Computed values

According to PW91, BiLiSe$_2$ in R3m, #160 has a calculated smallest direct gap of 1.603 eV.

At the SevenNet-l3i5 (machine-learned potential) level, K$_3$B$_2$Nb$_3$O$_{12}$ in P31m, #157 (+2.4% isotropic strain within the (0001) plane) shows an energy relative to the unstrained cell of 15.08 meV/atom and a mean in-plane stress, positive in tension of 7.156 GPa.

At the WC level, a sheet of NbSSe (remark: doubtful) shows a work function of 5.9 eV.

According to MACE-MPA-0 (machine-learned potential), ZrNbPb$_2$O$_6$ in P4/mmm, #123 (remark: without LO-TO splitting) has a top optical phonon of 615 cm⁻¹.

According to MACE-MPA-0 (machine-learned potential), LaBN2 in P-1 (+1.5% biaxial strain in the (010) plane) has an energy relative to the unstrained cell of 3.985 meV/atom and a mean in-plane stress, positive in tension of 3.192 GPa.

According to RPBE, NbTa$_2$Si$_6$ in C222, #21 has a density of states within about 0.2 eV of the Fermi level of 0.335 states/eV per atom.

According to PET-OMat-S (machine-learned potential), VTaS$_8$ in P422, #89 has a shear modulus (Hill average) of 54.04 GPa, a Young's modulus (Hill average) of 127.3 GPa, an elastic constant C11 of 163.3 GPa, an elastic constant C12 of 36.04 GPa, an elastic constant C13 of 10.80 GPa and an elastic constant C33 of 152.9 GPa.

At the r2SCAN+rVV10 level, CoLi$_2$Cl$_4$ in Cmmm, #65 shows a net moment of 0.4 μB per atom. In experiments on CoLi2Cl4 (Cmmm), the saturation moment per atom is 0.34 μB (powder, in a saturating field, 2.5 K, SQUID magnetisation at 70 kOe).

According to PBEsol, NbZr$_4$N$_5$ in I4/mmm, #139 has a volume of 12 Å³ per atom.

At the PBE level, VP$_2$O$_7$ in P2$_1$, #4 (-1.2% isotropic strain within the (100) plane) shows a net moment of 0.1 μB per atom.

According to PBE, ordered Sn$_{0.2}$Si$_{0.8}$C in P3m1, #156 (uniaxial strain ∥ [1-100]: -3%) has a mean transverse strain of 0.510 %.

At the LDA level, a two-dimensional crystal of Ga$_4$N$_3$Cl$_3$ (uniaxially strained by -2% along a shortest lattice vector) shows a lattice constant a of 3.162 Å, a lattice constant b of 16.21 Å, a mean distance to the nearest neighbour of 1.937 Å, a height between the outermost atoms of 5.527 Å, a shortest distance from Cl to its first shell of neighbours of 2.103 Å and a longest distance from Cl to its first shell of neighbours of 2.270 Å.